Calculated properties

## hexagonal Mn2Ge (space group P63/mmc, No. 194), alternating spin-up and spin-down (11-20) planes
DFT-PBEsol results
electronic density of states near the Fermi level (within about 0.4 eV): 0.978 states/eV per atom
max. atomic spin moment m_s: 2.391 μB
total energy relative to the ferromagnetically initialized calculation: 7.98 meV per Mn atom

## Ni3AgSb2Bi (space group Cm), +1.5% uniaxial strain along [001]
DFT-PBEsol results
electronic density of states near the Fermi level (within about 0.2 eV): 0.465 states/eV per atom
strain-induced change in total energy: 1.354 meV/atom
σ_uniaxial (tensile > 0): 1.528 GPa

## rhombohedral RuNi2AgCu4 (space group R-3m, No. 166)
BEEF-vdW results
magnetic moment per atom: 0.23 μB per atom

## tetragonal MoNi5Si6 (space group P4mm, No. 99)
HSE12s+SOC results
volume per atom: 11.7 Å³ per atom

## orthorhombic Mn4P2O9 (space group Pnma, No. 62)
MACE-MPA-0 (machine-learned potential) results
remark: without LO-TO splitting
highest optical phonon frequency at Γ: 1098 cm-1

## rhombohedral ZrNb3Ru (space group R3m, No. 160)
DFT (LDA) results
remark: doubtful: it includes the strain energy of another functional's geometry
ΔH_f: -0.11 eV per atom

## VMn2GaO6 (space group R3)
DFT-PBEsol results
magnetic moment per atom: 1.00 μB per atom

## Mn (space group Im-3m), at 10 GPa
DFT-PBEsol results
remark: doubtful
magnetic moment per atom: 0.54 μB per atom

## tetragonal TaNb2Mo3 (space group P4/mmm, No. 123)
N12 results
electronic density of states near the Fermi level (within about 0.4 eV): 0.755 states/eV per atom

## stannite Cu2CdSiTe4 (space group I-42m), +1.2% biaxial strain in the (110) plane
DFT-HSE06 results
lattice parameter a: 6.166 Å
lattice constant c: 12.05 Å
D_calc: 5.643 g/cc
nearest-neighbor distance averaged over all atoms: 2.598 Å
minimum distance from Cd to its nearest neighbors: 2.847 Å
longest Cd bond length in the first coordination shell: 2.869 Å
experiment: unstrained Cu2CdSiTe4 (stannite, I-42m): a = 6.11, c = 11.811 Å (300 K); unstrained Cu2CdSiTe4 (tetragonal, I-42m): density 5.8811 g/cm³ (calculated from X-ray cell)

## cubic RhSn (space group Pm-3m, No. 221)
PET-MAD-S 1.6 (machine-learned potential) results
volume per atom: 16.9 Å³ per atom
experiment: RhSn (P213): volume 16.92 Å³/atom (diffraction)

## orthorhombic Hf4IrZn3 (space group Pmmm, No. 47)
DFT-HSE06 results
bulk modulus K: 136 GPa

## tetragonal Mg4InSe5 (space group I4/mmm, No. 139)
DFT-r2SCAN results
volume per atom: 21.6 Å³ per atom

## trigonal MgCdZn4Te6 (space group P3m1, No. 156)
DFT-PBEsol results
arithmetic mean of the Voigt and Reuss shear moduli: 18.36 GPa
VRH Young's modulus: 48.55 GPa
elastic stiffness constant C11: 71.15 GPa
elastic stiffness constant C12: 34.56 GPa
elastic stiffness constant C13: 27.71 GPa

## orthorhombic Nb2Rh (space group Fmmm, No. 69)
PET-OMat-S (machine-learned potential) results
ΔH_f: -0.22 eV per atom

## trigonal Ta2VSnSe8 (space group P3m1, No. 156), uniaxially strained by -2% along [11-20]
DFT (LDA) results
electronic density of states near the Fermi level (within about 0.4 eV): 0.534 states/eV per atom
DOS spin polarization near E_F: 21.22 %
max. atomic spin moment m_s: 1.056 μB